[r²SCAN] TaRu5Si4 in P4/mmm, (101) surface plane, slab thickness = 11.4 Å: surface energy = 2.8 J/m2
[rMS-RPBEl] VMo4 in C2/m (remark: doubtful: it includes the strain energy of another functional's geometry): formation energy = -0.1 eV/atom
[PBEsol] TiIrGe in P-6m2, (11-20) surface, 8.5 Å film: surface energy = 2.2 J/m2
[r²SCAN] Ir2Ni in I4/mmm, (110) surface plane, slab thickness = 9.5 Å: density of states within about 0.2 eV of the Fermi level = 1.103 states/eV per atom
[r²SCAN] α-Ta2C in P-3m1, Cu substituting for Ta, 1 in 18: density of states within about 0.4 eV of the Fermi level = 0.283 states/eV per atom
[PBEsol] AgInTe2 in I-42d, Au substituting for Ag, 1 in 8: substitution energy = 0.2 eV
[PBEsol] TaCu2 in P6/mmm, (11-20) surface, 4.2 Å film: surface energy = 2.3 J/m2
[r²SCAN] SrMgCu2Ga2 in P-3m1: formation energy = -0.3 eV/atom
[PBEsol] C11b Cr2Al in I4/mmm, Na substituting for Cr, 1 in 18: substitution energy = 3.9 eV
[PBEsol] Hf4SnGe in P4/mcc (remark: without LO-TO splitting): highest zone-center phonon frequency = 275 cm-1
[PBEsol] Y2NO in R-3m, substitutional As on the N site (As_N), 1/7 substitution: substitution energy = 3.3 eV
[PBEsol] SrTl, (110) film, about 8 Å thick, with Li for the outermost Sr: work function = 3.5 eV
[vdW-DF-cx] AuCu2InSn4 in P-3m1, Pt substituting for Cu, 1 in 8 (remark: doubtful: it includes the strain energy of another functional's geometry): substitution energy = -1.1 eV
[LDA] Sc5Si2Te2, (001) film, about 11 Å thick (on the ordered crystal's own axes), with Ga for the outermost Sc: work function = 4.4 eV
[r²SCAN] AlNbO4 in C2/c, neutral Nb-on-Al antisite, 24-atom cell (remark: doubtful): net spin moment of the cell = 2 μB
[PBEsol] MnCoNi2 in P4/mmm, substitutional Fe on the Co site (Fe_Co), Fe doping level: 25% (remark: doubtful): change in volume per atom = 0.726 %
[r²SCAN] Ag17Cu3 in P1, substitutional Cd on the Ag site (Cd_Ag) (site 13 of 17), 1/34 substitution: lattice constant a = 6.420 Å, lattice constant b = 7.561 Å, lattice constant c = 7.554 Å, mean distance from the doped site to its 12 nearest neighbours = 2.887 Å, change in volume per atom = 0.369 %
[OFR2] CoPdSi4 in R-3m, neutral Co-site vacancy (V_Co), supercell size: 24 atoms, reference: pure elements (remark: doubtful: it includes the strain energy of another functional's geometry): formation energy = 3.0 eV
[r²SCAN+rVV10] LaAuCu2 in R3m, (11-20) surface plane, slab thickness = 6.4 Å: density of states within about 0.2 eV of the Fermi level = 0.447 states/eV per atom
[PBEsol] Zr2TiGa2 in P4/mbm, (101) surface plane, slab thickness = 5.0 Å: work function = 3.9 eV
[r²SCAN] Pd2In in Pnma, (100) surface plane, slab thickness = 11.3 Å (remark: doubtful): work function = 4.3 eV
[HSE06] Ca2Zn4In3Ga in P-4m2, neutral Ca-on-In antisite (Ca_In) (5-fold site), calculated in a cell of 30 atoms: density of states within about 0.4 eV of the Fermi level = 0.291 states/eV per atom
[PBEsol] Pd3InSn in C2/m, (100) surface plane, slab thickness = 9.7 Å: work function = 4.4 eV
[LDA] Ba2IrNiZn6 in R-3m, (11-20) surface plane, slab thickness = 13.2 Å: work function = 2.6 eV
[HSE06+D3(BJ)] Bi2OS2 in Cmme, substitutional I on the S site (I_S) (4-fold site), 1/12 substitution: calculated widest gap near the Fermi level = 1.257 eV, calculated gap between filled and empty levels = 0.000 eV; vs expt.: Bi2OS2 (P4/nmm): optical gap = 0.99 eV (from a Tauc plot that assumes a direct transition, at an unstated temperature, by diffuse reflectance, on a powder)
[r²SCAN+D3(BJ)-ATM] Sr7Pd2Ag2 in Imm2, neutral Ag-on-Sr antisite (Ag_Sr) (next to 3 Ag), calculated in a cell of 33 atoms: density of states within about 0.4 eV of the Fermi level = 0.549 states/eV per atom
[LDA] PbGe3SSe3 in Cm: volume = 22 Å³/atom
[PET-OMat-S (machine-learned potential)] Ti6Cu4InPb5 in Amm2 (remark: doubtful: the cell and its end members may not have kept one structure): energy of mixing from Ti3Cu2In3 and Ti3Cu2Pb3 in the P-62m structure = 1.979 meV/atom
[HSE06] Sc2Zr2N3 in C2/m, (001) surface, 10.9 Å film (remark: doubtful: it includes the strain energy of another functional's geometry): surface energy = 2.1 J/m2
[PBEsol] CrRh3 in Pm-3m, (311) surface, 6.8 Å film: surface energy = 3.0 J/m2
[HSE06] scandium monotelluride in Fm-3m: calculated band gap = 0.0 eV
[PBEsol] RuNi3Al4 in P4/mmm: elastic constant C33 = 226.0 GPa, elastic constant C44 = 120.0 GPa, Poisson's ratio (Hill average) = 0.311, longitudinal speed of sound in a polycrystal = 6.597 km/s, transverse speed of sound in a polycrystal = 3.456 km/s, elastic Debye temperature = 500.6 K